When unstrained AlH3 (R-3c) is measured, the optical gap is 3.72 eV (powder, UV-vis diffuse reflectance absorption edge). HSE06@PBE gives γ-aluminium hydride (-4.5% (010) biaxial strain, out-of-plane dimension fixed) a calculated minimum direct band gap of 4.772 eV.